Simulation summary

formula	space group	system	method	remark	result	experiment
InAl3AsSb3	Amm2	-	r2SCAN+D3(BJ)	-	formation energy per atom -0.27 eV per atom	-
CaLaGa4	F-43m, #216	-	r2SCAN+SOC	-	density of states within about 0.2 eV of the Fermi energy 0.532 states/eV per atom	-
Au6In5Bi	R32	-	HSE12	-	density of states within about 0.4 eV of the Fermi energy 0.297 states/eV per atom	-
PuGa2	P6/mmm, #191	-	rMS-RPBEl	-	volume per atom 19.7 A^3/atom	-
Mg2SnTe4	I-42m	-	GW (G0W0 from r2SCAN)	-	calculated VBM–CBM gap 2.23 eV	-
VSnPt2S8	P3m1	-	r2SCAN+D3(BJ)	-	net spin moment 0.09 μB/atom	-
TiCo2Ga	Fm-3m, #225	-	GAM	-	θ_D from the mean sound velocity 526.8 K	-
W2Fe3As	P63/mmc, #194	-	PET-OMat-S (machine-learned potential)	-	stiffness matrix element C44 107.3 GPa; polycrystalline Poisson's ratio ν (Hill average) 0.289; longitudinal sound velocity v_l (polycrystalline) 5.258 km/s; transverse acoustic velocity v_T in polycrystalline form 2.865 km/s; θ_D from the mean sound velocity 408.8 K	-
ScAuSn	P-62m	-	HSE	-	volume per atom 21.1 A^3/atom	ScAuSn (F-43m): volume 22.04 Å³/atom (diffraction)
Pt2Pd3Cu	P4/mmm, #123	-	BEEF-vdW	-	density of states within about 0.2 eV of the Fermi energy 1.536 states/eV per atom	-
TaNb4MoC3	Cm	-	r²SCAN	-	formation energy per atom -0.56 eV per atom	-
V	Im-3m	+1% biaxial strain in the (111) plane	HSE	-	volume per atom 12.7 A^3/atom	unstrained V (Im-3m): volume 13.86 Å³/atom (diffraction)
TaIr2	Fd-3m, #227	-	SevenNet-l3i5 (machine-learned potential)	-	formation energy per atom -0.27 eV per atom	-
AlSiSbN4	R3, #146	-	PET-MAD-S 1.6 (machine-learned potential)	without LO-TO splitting	highest phonon wavenumber at q = 0 (without LO–TO splitting) 1194 1/cm	-
SnSi2O6	C222, #21	+2.4% biaxial strain in the (001) plane, other dimensions held	GGA-PBEsol	-	electron band mass 0.61 m_e	-
NiAl	R-3m	-	SevenNet-0 (machine-learned potential)	-	volume per atom 12.5 A^3/atom	NiAl (Pm-3m): volume 11.96 Å³/atom (diffraction)